Simulation summary

* rhombohedral S3SeTeZn5 [#160], biaxially strained by +3% in the (10-10) plane: HSE12s calculated direct gap Eg,dir 0.787 eV, E_strained − E_unstrained 14.66 meV per atom, avg. in-plane stress (+ = tension) 3.411 GPa
* tetragonal Rb2AlH5 (rubidium aluminum hydride) [#123]: GGA-PBEsol direction-averaged hole mass mh (harmonic mean) 0.864 m_0, G_VRH 15.87 GPa, Hill-averaged Young's modulus 37.94 GPa, C11 42.70 GPa, C12 1.15 GPa
* cubic HfPtSi (hafnium platinum silicide) [#216], uniaxial strain ε = -1% along [001]: r²SCAN mass per unit volume 12.01 g/cm³, mean nearest-neighbour distance 2.623 Å, minimum first-shell coordination distance d_min of Si 2.623 Å, maximum first-shell bond length around silicon 2.623 Å, mean lateral strain ε_lat 0.360 %
* monoclinic Br6F3Lu2Y [#12], uniaxial strain ε = +1% along [001]: rVV10 E_strained − E_unstrained 0.307 meV per atom, stress along the uniaxial loading direction (positive for tension) 0.358 GPa
* orthorhombic Sn7C (tin carbide) [#25]: GGA-PBEsol (remark: without LO-TO splitting) highest phonon wavenumber at q = 0 (without LO–TO splitting) 491 cm⁻¹
* tetragonal Ta-Pd compound Ta2Pd [#139]: PET-OMat-S (machine-learned potential) lowest ω_opt(Γ) (< 0 if imaginary) 84.19 cm⁻¹
* α-tin selenide, uniaxial strain ε = +1.6% along [100]: GW (G₀W₀@r²SCAN) calculated band gap 1.0 eV [measured: unstrained SnSe (Pnma): band gap = 0.88 eV (polycrystal, 95% dense, UV-Vis-NIR reflectance)]
* tetragonal Hg5SSe4 [#82]: GGA-PBEsol G_VRH 14.64 GPa, Hill-averaged Young's modulus 40.21 GPa, C11 68.70 GPa, C12 42.60 GPa, C13 48.00 GPa, C33 63.45 GPa
* tetragonal FeNiSi2 (iron nickel silicide) [#123]: LDA (remark: doubtful: it includes the strain energy of another functional's geometry) formation energy per atom -0.5 eV atom⁻¹
* tetragonal Ba-Sr-Ga compound BaSr2Ga [#99]: PET-OMAD-S (machine-learned potential) incompressibility 16 GPa
* monoclinic Ag2PbI4 (silver lead iodide) [#12]: GFN1-xTB (tight binding) (remark: doubtful: it relaxed to a cell whose proportions differ from the given one's by over 8%) lowest ω_opt(Γ) (< 0 if imaginary) 27.64 cm⁻¹
* tetragonal Ta-Pd-Zn compound TaPd6Zn [#123]: GGA-PBEsol mean atomic volume 15 Å^3/atom